Simulation summary

WC predicts that TlCu3O2 (space group P-3m1) has a computed min. direct gap of 1.082 eV.
rVV10 predicts that HfZrS3Te (space group P3m1) (-0.75% biaxial strain in the (0001) plane) has a frequency of the lowest Γ-point optical mode (negative values denote imaginary frequencies) of 25.35 1/cm.
HSE06 predicts that MoPt3Al2 (space group P4/mmm) (on the lattice of MoRu3Al2) has a frequency of the lowest Γ-point optical mode (negative values denote imaginary frequencies) of 89.09 1/cm.
PET-OMat-S (machine-learned potential) predicts that TaRu2 (space group P63/mmc) has a frequency of the lowest Γ-point optical mode (negative values denote imaginary frequencies) of -39.77 1/cm.
HSE06 predicts that high-pressure clinoenstatite (magnesium metasilicate) (space group C2/c) (-1.5% biaxial strain in the (001) plane) has a cell volume per atom of 9.9 Å³/atom. Experiment gives unstrained MgSiO3 (Pbca) a volume of 10.41 Å³/atom (diffraction).
PBEsol predicts that NiY2GeO6 (space group R-3) has a C11 of 288.4 GPa, a C12 of 174.8 GPa, a C13 of 88.54 GPa, a C33 of 214.4 GPa, a C44 of 34.76 GPa and a maximum local spin moment of 1.550 μ_B.
r²SCAN+D3(BJ)-ATM predicts that Ca5NbO6 (space group C2/m) (remark: doubtful: a missing or small moment may come from starting with too little spin, or none) has a computed band-gap energy of 0.00 eV.
TPSSh predicts that InAlSb2 (space group P-4m2) (-1% biaxial strain in the (001) plane) has a computed band-gap energy of 1.20 eV.
PBEsol predicts that SbTaO4 (space group I41/a) (remark: without LO-TO splitting) has a highest-frequency Γ mode without LO–TO splitting of 771 1/cm.
PBEsol gives BaTiAs2O8 (space group P-3) (remark: doubtful) a harmonic mean of the directional hole effective masses of 1.884 mₑ.
HSE06+D3(BJ) gives Bi3AsS3Te3 (space group Pm) (on the lattice of Bi3SbS3Te3) a computed min. direct gap of 0.678 eV.
PBEsol predicts that NaYOsH6 (space group F-43m) has a static dielectric constant ε0 of 11.7.